Cs3TlV2O6F2 (space group Cm), no spin; r2SCAN+rVV10; volume per atom 21 Å3/atom
Mg1 Zr1 (space group P-6m2); GGA-PBE; volume per atom 22 Å3/atom
Cl1 F1 H1 Na1 (space group Ima2); r²SCAN; volume per atom 16 Å3/atom
B2 Mg1 O2 Ti2 (space group R-3m); GGA-PBE; volume per atom 9 Å3/atom
Br1 Hg1 I1 (space group Cmc2<sub>1</sub>); GGA-PBE; volume per atom 45 Å3/atom
C6 Cs2 Fe1 N6 Pb1 (space group R-3), no spin; r2SCAN+rVV10; volume per atom 20 Å3/atom
Li5 O8 V3 (space group P2<sub>1</sub>2<sub>1</sub>2<sub>1</sub>); r2SCAN+U; volume per atom 9 Å3/atom
O3 Sc2 (space group Pbcn); GGA-PBE; volume per atom 12 Å3/atom; vs measured: O3 Sc2 (Ia-3): volume = 11.96 Å³/atom (diffraction)
La1 Nb1 O6 Sr1 V1 (space group Pc); r²SCAN; volume per atom 13 Å3/atom
Al1 Ga1 N2 (space group Pmc2<sub>1</sub>); GGA-PBE; volume per atom 11 Å3/atom
Fe1 Ni8 Y3 (space group R-3m); r²SCAN; volume per atom 14 Å3/atom
K2LiBO3 (space group C2); r²SCAN; volume per atom 13 Å3/atom; vs measured: volume = 13.66 Å³/atom (diffraction)